Simulation summary

aluminum tantalate (110) surface (I4₁md), film thickness 9.2 Å by LDA → E_vac − E_VBM 8.22 eV
Cu2O (Pn-3m), (111) surface, 9.9 Å film by PBE+U → E_vac − E_VBM 4.93 eV; vs expt.: ionisation energy 5.78 eV ((111) face, 90 K, 6 eV laser photoemission)
ZrTiO4 (Pc), (010) surface, 5.0 Å film by PBEsol → E_vac − E_VBM 7.70 eV
HfPt₂Se₅Te (010) surface (Cm), film thickness 7.5 Å by r2SCAN → E_vac − E_VBM 5.44 eV